First-principles data

1. LiLaSTe in R-3m, -0.75% biaxial strain in the (10-10) plane: r2SCAN+SOC volume 27.7 Å³/atom
2. Ti3Ir2AgGaAl2 in Amm2: SevenNet-l3i5 (machine-learned potential) volume 15.8 Å³/atom
3. GaAlAg$_3$Sr in P6$_3$/mmc: HSE volume 21.1 Å³/atom
4. CuGePO in R3m: SevenNet-0 (machine-learned potential) volume 15.5 Å³/atom
5. NbPSe in Immm: optB88-vdW volume 18.0 Å³/atom; vs observed: volume 17.15 Å³/atom (diffraction)
6. Sn$_2$MnTiO$_8$ in Immm: r²SCAN volume 11.0 Å³/atom
7. SbNO in I212121: DFT-LDA (remark: doubtful: it relaxed to a cell whose proportions differ from the given one's by over 8%) volume 19.0 Å³/atom
8. GaAgGeSe$_4$ in I-4, +2.4% uniaxial strain along [100]: r2SCAN+D3(BJ)-ATM volume 25.2 Å³/atom